TiPtS4 [P-3m1], on the lattice of TiPtSe4 | HSE06+D3(BJ) | lowest q = 0 optical phonon frequency ν$_{opt}$ (minus sign if imaginary): 30.09 cm-1
Li2CrO2 [P-3m1] | r²SCAN+rVV10 (remark: not the ground state) | calculated bandgap: 0.00 eV
NaTaAs$_2$ [I$\bar{4}$2d] | DFT (r2SCAN) | V/N: 29.3 Å3/atom
RhPtAs [F-43m] | PET-OMat-S (machine-learned potential) | V/N: 16.6 Å3/atom
silver tantalate [C2/m], +0.8% biaxial strain in the (010) plane | DFT (r2SCAN) | longest O bond length in the first coordination shell: 2.266 Å | relative change in the (010) interplanar spacing: -0.778 %
half-Heusler titanium cobalt antimonide [F$\bar{4}$3m] | PET-OMAD-S (machine-learned potential) | V/N: 16.4 Å3/atom
V$_2$TaNbN$_4$ [P3m1] | DFT (r2SCAN) | enthalpy of formation: -1.05 eV/atom
Y3AuZn2 [P-3m1] | DFT (r2SCAN) | V/N: 22.8 Å3/atom
ZnCd$_3$S$_4$ [I$\bar{4}$2m] | DFT (r2SCAN) | V/N: 23.8 Å3/atom
Na$_4$H$_4$TeS$_3$ [P1] | hybrid DFT (HSE06) | calculated lowest direct band-gap energy E$_{dir}$: 2.009 eV
Ba2PbV6O18 [C222] | MACE-MPA-0 (machine-learned potential) | bulk modulus: 48 GPa
Li$_2$MgGeSe$_4$ [I$\bar{4}$] | DFT (r2SCAN) | hole conductivity effective mass (directional harmonic mean): 0.597 mₑ | ω$_{max}$(Γ) of the simulation cell: 353.6 cm-1
ZrTiN$_2$ [R$\bar{3}$m] | DFT (PBEsol) | V/N: 10.6 Å3/atom
HfMgAl$_2$ [P4/mmm] | PET-OMat-S (machine-learned potential) | Hill shear modulus: 64.58 GPa | E$_{VRH}$: 156.0 GPa | elastic modulus C$_{11}$: 157.5 GPa | elastic modulus C$_{12}$: 47.80 GPa | elastic modulus C$_{13}$: 55.18 GPa | elastic modulus C$_{33}$: 170.8 GPa
Mg3La3Zn2Al [P-62m] | DFT (r2SCAN) | bulk resistivity at room temperature: 124.4 μΩ·cm
platinum monoboride [P$\bar{3}$m1] | SevenNet-l3i5 (machine-learned potential) | V/N: 11.3 Å3/atom [expt.: PtB (P63/mmc): volume = 9.91 Å³/atom (diffraction)]